Simulation summary

PBE+D3(BJ) gives Sn<sub>2</sub>Mo<sub>2</sub>S<sub>3</sub>Te<sub>5</sub> [No. 6] a calculated band gap E<sub>g</sub> of 0.00 eV. GGA-PBE gives A15 Mo3Ga [Pm-3n] (+1.5% uniaxial strain along [001], other dimensions held) a calculated band gap E<sub>g</sub> of 0.00 eV. Experimentally, unstrained Mo3Ga (Pm-3n) has a band gap of 0 eV (a metal, no gap). GGA-PBEsol gives Fe<sub>2</sub>PdNiB<sub>4</sub> [No. 6] a calculated band gap E<sub>g</sub> of 0.00 eV. DFT-LDA predicts that Sr<sub>2</sub>FePtO<sub>6</sub> [No. 123] has a calculated band gap E<sub>g</sub> of 0.00 eV. PBE0 predicts that In<sub>4</sub>P<sub>3</sub>As [No. 156] has a calculated band gap E<sub>g</sub> of 1.67 eV. rev-vdW-DF2 gives PdBrCl [No. 9] (+1% axial strain in the [100] direction) a calculated band gap E<sub>g</sub> of 0.59 eV. HSE06@PBE gives ZrSnHf<sub>2</sub>Si<sub>2</sub>O<sub>12</sub> [No. 5] (-3% axial strain in the [010] direction) a calculated band gap E<sub>g</sub> of 5.71 eV. GW (G₀W₀@PBE) gives HfPtS2Se2 [Pm] a calculated band gap E<sub>g</sub> of 1.11 eV.